Calculated properties

WC run on In2SbTe in P4/mmm (remark: without LO-TO splitting) finished: ω_max(Γ) = 135 cm^-1
HSE06 hybrid DFT run on orthorhombic ordered Hg0.25Cd0.75S0.5Se0.5 in Pmm2 finished: density ρ = 5.775 g/cm3, average nearest-neighbor distance = 2.586 Å, a = 4.261 Å, lattice constant b = 4.261 Å, length of lattice vector c = 12.03 Å, average nearest-neighbor distance at the 4-coordinate Cd site = 2.605 Å
r2SCAN meta-GGA run on monoclinic ordered Hf0.75Zr0.25S2 in P2/m finished: density ρ = 5.482 g/cm3, average nearest-neighbor distance = 2.518 Å, lattice constant b = 3.701 Å, β (conventional cell) = 90.03 °, average nearest-neighbor distance at the 3-coordinate S site = 2.544 Å
PET-OMat-S (machine-learned potential) run on LuInGa2N4 in P3m1 (remark: without LO-TO splitting) finished: ω_max(Γ) = 636 cm^-1
optB88-vdW run on Ti2NbIn in P4/mmm (remark: doubtful: it includes the strain energy of another functional's geometry) finished: ΔH_f = -0.14 eV/atom
WC run on monoclinic SnPt3O8 in C2/m finished: ΔH_f = -0.86 eV/atom
rVV10 run on trigonal WVSe2Te2 in P3m1 finished: lowest zone-center optical phonon frequency (negative if imaginary) = 20.44 cm^-1
r²SCAN+rVV10 run on cubic ordered Ni2Sn0.5Si0.5O4 in F-43m finished: magnetic moment per atom = 0.57 μB/atom
SCAN+rVV10 run on cubic HfRuAl2 in F-43m finished: ΔH_f = -0.61 eV/atom
HSE06 hybrid DFT run on tetragonal ScMnAsO in P4/nmm, +1% biaxial strain in the (001) plane, other dimensions held (remark: without LO-TO splitting) finished: ω_max(Γ) = 475 cm^-1
M08-HX run on BaSn3Te4 in Pm-3m finished: calculated energy gap = 3.01 eV
HSE06+D3(BJ) run on rhombohedral HfSnPtSe6 in R3, at 1.5 GPa (remark: without LO-TO splitting) finished: ω_max(Γ) = 244 cm^-1
PET-OMat-S (machine-learned potential) run on orthorhombic ordered ZnS0.5Se0.5 in Pmn21 finished: average lattice thermal conductivity at 300 K = 13.54 W/m-K, direction-averaged lattice contribution to the thermal conductivity at 300 K with every element isotopically pure = 14.11 W/m-K
HSE06+BSE run on rutile-type ZrO2, +1% biaxial strain in the (001) plane finished: lowest direct exciton binding energy = 0.411 eV, n_BSE(589 nm) = 2.268; vs experiment: unstrained ZrO2 (phase not stated): refractive index 2.2 (at 633 nm)
PET-OMat-S (machine-learned potential) run on tetragonal Al4PBiSb2 in P-4m2 (remark: without LO-TO splitting) finished: ω_max(Γ) = 362 cm^-1
DFT (PBEsol) run on Ca2PbSnO6 in P21/c finished: ΔH_f = -2.08 eV/atom
r²SCAN+D3(BJ)+SOC run on tetragonal WPtCu in P4/nmm, -1% biaxial strain in the (110) plane finished: V/N = 13.8 A^3/atom
HSE06 hybrid DFT run on hexagonal MnNiGa in P63/mmc finished: magnetic moment per atom = 1.46 μB/atom
PET-OMAD-S+D3(BJ) (machine-learned potential) run on trigonal ordered Cs0.5K0.5LiTe in P-3m1 (remark: without LO-TO splitting) finished: ω_max(Γ) = 294 cm^-1
DFT (PBEsol) run on hexagonal AuIn in P63/mmc finished: ΔH_f = -0.23 eV/atom; vs experiment: AuIn (phase not stated): formation enthalpy -10.8 kcal/mol (298.15 K)
DFT (PBEsol) run on δ′-NbN in P63/mmc finished: ρλ along the c-axis = 16.08 10⁻¹⁶ Ω m²
DFT (PBEsol) run on trigonal Cs2AgIrCl6 in P-3m1 finished: Debye temperature (elastic) = 110.4 K
GAM run on orthorhombic VWRhPt in Pmmm finished: ΔH_f = -0.21 eV/atom
PET-OMat-S (machine-learned potential) run on orthorhombic LaAuZn2Ga in Imm2 finished: V/N = 20.6 A^3/atom
DFT (PBEsol) run on Sn2Ge3Se2TeS2 in Cm finished: effective mass of electrons = 0.18 m_e
SG4 run on orthorhombic CsPbI3 in Cmcm (remark: doubtful: it includes the strain energy of another functional's geometry) finished: ΔH_f = -1.10 eV/atom; vs experiment: CsPbI3 (Pnma): formation enthalpy -538.9 kJ/mol, or -1.117 eV/atom (solution calorimetry in DMSO)
GFN1-xTB (tight binding) run on wurtzite BeTe in P63mc, at 4 GPa finished: lowest zone-center optical phonon frequency (negative if imaginary) = 85.52 cm^-1
DFT (PBEsol) run on orthorhombic Cu2SnTe3 in Imm2 finished: N(E) within ~0.2 eV of E_F = 0.152 states/eV per atom
PBE0-1/3 run on rhombohedral Li4AgCl5 in R3m, on the lattice of Li4AgBr5 finished: calculated energy gap = 5.59 eV
r2SCAN meta-GGA run on MnIr3 in P4/mmm, +2.25% biaxial strain in the (110) plane (remark: not the ground state) finished: magnetic moment per atom = 0.00 μB/atom
r2SCAN meta-GGA run on In2GaAsPSb in Cm finished: a = 14.14 Å, lattice constant b = 4.261 Å, length of lattice vector c = 6.044 Å, density ρ = 5.301 g/cm3, average nearest-neighbor distance = 2.507 Å, β (conventional cell) = 114.9 °
DFT (PBEsol) run on hexagonal Hf2GaP in P63/mmc finished: lowest zone-center optical phonon frequency (negative if imaginary) = 62.70 cm^-1